rock-salt MgS / PBE+D3 / length of lattice vector a: 5.155 Å; vs experimental value: a = 5.2 Å (298 K, X-ray powder diffraction)